TiIrCu4 (space group F-43m, no. 216); PET-OMAD-S (machine-learned potential); bulk modulus 194 GPa
CsSr2BiO5 (space group Immm, no. 71); SevenNet-l3i5 (machine-learned potential) (remark: without LO-TO splitting); highest zone-center phonon 548 cm-1
Fe2NiPb (space group P4/mmm); MS1; density of states within about 0.2 eV of the Fermi level 0.792 states/eV per atom; mean Fermi velocity 3.348 10⁵ m/s; spin polarisation near the Fermi level -40.69 %; largest spin moment on one atom 2.710 μB
MnGa2Se4 (space group I-4, no. 82), +1% uniaxial strain along [001]; DFT (PBEsol); volume 24.3 Å³/atom [experimental value: unstrained MnGa2Se4 (I-4): volume = 24.76 Å³/atom (diffraction)]
Hf2TiCrN4 (space group Pmm2), +0.8% biaxial strain in the (100) plane; DFT (PBEsol); volume 10.4 Å³/atom
Li2InGaSe2Te2 (space group Aem2, no. 39); HSE06 hybrid DFT; volume 28.3 Å³/atom
SrAg2SiO3Se (space group P1, no. 1); GW (G0W0 from r2SCAN); computed smallest direct gap 2.258 eV
Pd3Cu2 (space group R-3m, no. 166); HSE12; computed band gap 0.00 eV
Ta2RuCo (space group P4/mmm, no. 123); SCAN; computed band gap 0.00 eV
Nb3CoBi (space group P21/m); DFT-LDA; density of states within about 0.2 eV of the Fermi level 0.792 states/eV per atom
Zn4AlGaO7 (space group P63/mmc), +3% biaxial strain in the (0001) plane; r2SCAN meta-GGA; strain normal to the (0001) plane -2.222 %
NbWMoSe6 (space group P3m1, no. 156); PBEsol+SOC; density of states within about 0.2 eV of the Fermi level 0.323 states/eV per atom
Nb2SbO7F (space group Cmmm, no. 65), +3% biaxial strain in the (001) plane, other dimensions held; mBJ (remark: doubtful); hole mass (harmonic mean over directions) 3.064 m_e
C10H14MgN4O8 (space group P-1, no. 2), +0.75% biaxial strain in the (001) plane; r2SCAN+D3(BJ); volume 9.2 Å³/atom [experimental value: unstrained C10H14MgN4O8 (P-1): volume = 9.69 Å³/atom (293 K, diffraction)]
CsK5As2 (space group P3m1, no. 156); r2SCAN meta-GGA; formation energy -0.45 eV/atom
Bi3PTe6 (space group R3m, no. 160); rev-vdW-DF2; volume 32.2 Å³/atom
CoPtNi2Si4 (space group Fmm2), I4mm order with 100% unlike pairs; LAK; computed band gap 0.00 eV
Rb2TiCl5 (space group P4/mmm, no. 123); SevenNet-l3i5 (machine-learned potential); lowest optical phonon at the zone centre (negative if imaginary) 36.79 cm⁻¹
Cd3Hg2S4Se (space group I-4m2); DFT-LDA (remark: doubtful: the gap is so narrow that the bands may be inverted); hole mass (harmonic mean over directions) 0.115 m_e
C6Br4S4 (space group P21/c, no. 14); PET-MAD-S 1.6+D3(BJ) (machine-learned potential); volume 21.4 Å³/atom
Ti3VWN5 (space group R3m); r2SCAN meta-GGA; computed band gap 0.00 eV
In6GaBi (space group P4/mmm, no. 123), +3% biaxial strain in the (100) plane; LAK; density of states within about 0.2 eV of the Fermi level 0.419 states/eV per atom
RuPt2NiAl4 (space group Cmmm, no. 65); PET-OMat-S (machine-learned potential); shear modulus (Hill average) 64.49 GPa; Young's modulus (Hill average) 173.0 GPa; Poisson's ratio (Hill average) 0.341; longitudinal speed of sound in a polycrystal 5.180 km/s; transverse speed of sound in a polycrystal 2.543 km/s; elastic Debye temperature 355.4 K
HgSiCl6 (space group R-3, no. 148); r2SCAN meta-GGA; computed band gap 1.90 eV